DFT results

Rh₂UGe₂ (I4/mmm, tetragonal) (uniaxial strain ε = +2.4% along [100]) was studied in hybrid DFT (HSE06), where its magnetization M equals 0.0 μB/atom.
Within DFT (r2SCAN), YTiH$_6$ (Fm-3m) is found to have a magnetization M of 0.1 μB/atom.
Within DFT (r2SCAN), Mn$_2$CoPt$_2$Ni$_3$ (Amm2) is found to have a magnetization M of 1.5 μB/atom.
Co5In2Ni (R3m) (+2% biaxial strain in the (10-10) plane) was studied in DFT (r2SCAN), where its magnetization M equals 1.2 μB/atom.
Co$_2$PtPd (P4/mmm) (magnetic moments reversed on every other (100) plane) was studied in DFT (r2SCAN), where its magnetization M equals 0.0 μB/atom.
triuranium octoxide (Cmmm) was studied in hybrid DFT (HSE06), where its magnetization M equals 0.2 μB/atom.
NbCr3C4 (Pm-3m) (-1% biaxial strain in the (001) plane) was studied in SCAN+rVV10, where its magnetization M equals 0.8 μB/atom.
Na2PuCl6 (C2/m) was studied in LDA+U+SOC, where its magnetization M equals 0.4 μB/atom.
Within HLE17, LiY$_2$RuO$_6$ (C2/m) (at a pressure of 5 GPa) is found to have a magnetization M of 0.3 μB/atom.
CoPd$_5$ (R32) (at a pressure of 6 GPa) was studied in BLYP, where its magnetization M equals 0.6 μB/atom.
Within DFT (PBEsol), PtNi$_4$ (I4/m) (biaxially strained by +1.6% in the (001) plane) is found to have a magnetization M of 0.6 μB/atom.
Within hybrid DFT (HSE06), weberite-type Gd$_3$NbO$_7$ (C222$_1$) (at a pressure of 5 GPa) is found to have a magnetization M of 1.9 μB/atom.
Within optB88-vdW, Co$_2$Ga$_2$Se$_5$ (P-3m1) (at a pressure of 1.5 GPa) is found to have a magnetization M of 0.2 μB/atom.
Within hybrid DFT (HSE06), BaYb$_2$NiO$_5$ (Immm) (ε = +1.5% along [001], all other strain components zero) (remark: 4f moments left out) is found to have a magnetization M of 0.2 μB/atom.
Sr$_2$NiO$_2$Cl$_2$ (I4/mmm) (magnetic moments reversed on every other (110) plane) was studied in DFT (r2SCAN), where its magnetization M equals 0.0 μB/atom.
PdFe$_2$B (Cmcm) was studied in DFT (PBEsol), where its magnetization M equals 1.1 μB/atom.
Within BEEF-vdW, MnNbO3 (R-3c) (spins ferromagnetic) is found to have a magnetization M of 0.8 μB/atom.
Within optPBE-vdW, Mn$_5$Fe$_4$Ni (P4/mmm) is found to have a magnetization M of 1.7 μB/atom.
Within DFT (PBEsol), Cu$_2$NiSiSe$_4$ (Pmn2$_1$) is found to have a magnetization M of 0.1 μB/atom.
GdPdSn (P-62m) was studied in HISS, where its magnetization M equals 2.4 μB/atom.
Within hybrid DFT (HSE06), PbMn$_2$Cl$_6$ (P-31m) (ε = +2% along [0001], all other strain components zero) is found to have a magnetization M of 1.1 μB/atom.
trippkeite (copper(II) metaarsenite) (biaxially strained by +1.5% in the (110) plane) was studied in DFT-LDA, where its magnetization M equals 0.0 μB/atom. Experiment gives CuAs2O4 (P42/mbc) a net moment of 0.15 μB/atom (at 1.85 K, by SQUID magnetometry, on randomly oriented crystals).
Within optPBE-vdW, Co4Pt3Mn2 (C2/m) (-3.6% biaxial strain in the (001) plane) is found to have a magnetization M of 1.2 μB/atom.
Within BEEF-vdW, ordered CoNiSn$_{0.5}$Ge$_{0.5}$ (Pmc2$_1$) is found to have a magnetization M of 0.2 μB/atom.